Simulation summary

Within PBE+rVV10L, MoReS2Te2 (P-6m2) is found to have a calculated band gap of 0.00 eV.
SnSi2Ge3 (P3m1) was studied in DFT-r2SCAN, where its lowest optical phonon at the zone centre (negative if imaginary) equals 53.63 cm⁻¹.
Experiment gives Li2AgSn (F-43m) a = 6.552 Å (diffraction). Li2AgSn (F-43m) was studied in DFT-PBEsol, where its density equals 5.866 g/cm³, its mean distance to the nearest neighbour equals 2.806 Å, its lattice constant a equals 6.481 Å and its mean distance from the Ag site to its 8 nearest neighbours equals 2.806 Å.
Within DFT-PBEsol, ZrGeSi (C2/c) is found to have a mean distance from the Zr site to its 10 nearest neighbours of 2.852 Å.
As measured, LuBa2Cu3O6 (P4/mmm) has a volume of 14.55 Å³/atom (diffraction). LuBa2Cu3O6 (P4/mmm) was studied in DFT-r2SCAN, where its volume equals 14.5 Å³ per atom.
PbSi4C5 (R3m) (-3.6% biaxial strain in the (0001) plane) was studied in DFT-PBE, where its strain normal to the (0001) plane equals 0.915 %.
Within DFT-PBEsol, Ba2ZrSnO6 (P4/mmm) (remark: without LO-TO splitting) is found to have a top optical phonon of 713 cm⁻¹.
Within DFT-PBE, WVO4 (P21/c) (spins ferromagnetic) is found to have a net moment of 0.39 μB per atom.
Within MS2, a two-dimensional structure of W2MoS4Se2 (remark: doubtful) is found to have an electron affinity of 4.18 eV.
TiCrC (R3m) was studied in DFT-PBE, where its density equals 5.428 g/cm³, its mean distance to the nearest neighbour equals 2.009 Å, its lattice constant a equals 2.985 Å, its lattice constant c equals 13.30 Å and its mean distance from the Cr site to its 3 nearest neighbours equals 1.952 Å.
In experiments on PbS0.5Se0.5 (alloy, Fm-3m), the band gap is 0.33 eV (300 K). Pb2SSe (C2/m) was studied in WC, where its calculated smallest direct gap equals 0.310 eV.
SnGeSe4 (C2/m) (P-3m1 order) was studied in DFT (LDA) (remark: doubtful: it includes the strain energy of another functional's geometry), where its energy relative to the C2/m order equals 1.950 meV/atom.
In2Ga2P3As (Pmm2) (+2% uniaxial strain along [100]) was studied in HSE06@PBE, where its calculated band gap equals 1.35 eV.
As measured, GaTe (C2/m) has a volume of 29.94 Å³/atom (diffraction). hexagonal gallium telluride was studied in rev-vdW-DF2, where its volume equals 30.8 Å³ per atom.
GaAlAs2 (Cm) (+2% biaxial strain in the (001) plane, other dimensions held) was studied in DFT (LDA), where its mean electron mass equals 0.05 electron masses.
Gd2Fe15Pt2B3 (R-3m) was studied in PBE+U, where its largest spin moment on one atom equals 7.040 μB.
Within DFT-r2SCAN, a two-dimensional structure of SnGeS2Se2 (+2% uniaxial strain along a shortest lattice vector) is found to have an ionization potential of 6.33 eV.
YScN2 (C2/m) (R-3m order) was studied in DFT (LDA) (remark: doubtful: it includes the strain energy of another functional's geometry), where its energy relative to the C2/m order equals -10.15 meV/atom.
NbNi9Al2 (P4/mmm) (-1.5% uniaxial strain along [100]) was studied in PET-MAD-S 1.6 (machine-learned potential), where its volume equals 11.3 Å³ per atom.
Y2TaNbO8 (C2) (-0.75% uniaxial strain along [001]) was studied in DFT-PBEsol, where its calculated band gap equals 3.66 eV.
Within GLLB-SC, Mg4GeSiO8 (P3m1) (-1.6% uniaxial strain along [0001]) is found to have a hole mass (harmonic mean over directions) of 4.591 m_e.
Within DFT-PBEsol, a sheet of VOBr (+2% biaxial strain in its plane) is found to have a mean distance to the nearest neighbour of 2.156 Å, a height between the outermost atoms of 5.135 Å, a shortest distance from V to its first shell of neighbours of 1.982 Å and a longest distance from V to its first shell of neighbours of 2.078 Å.
Within PET-OMat-S+D3(BJ) (machine-learned potential), Ir2Pb2O7 (Fd-3m) (+1% biaxial strain in the (111) plane) is found to have a volume of 12.8 Å³ per atom.
Within PBE+U, Sr4IrCrO8 (Cmmm) is found to have a lattice constant a of 5.543 Å, a lattice constant b of 12.76 Å and a lattice constant c of 5.542 Å.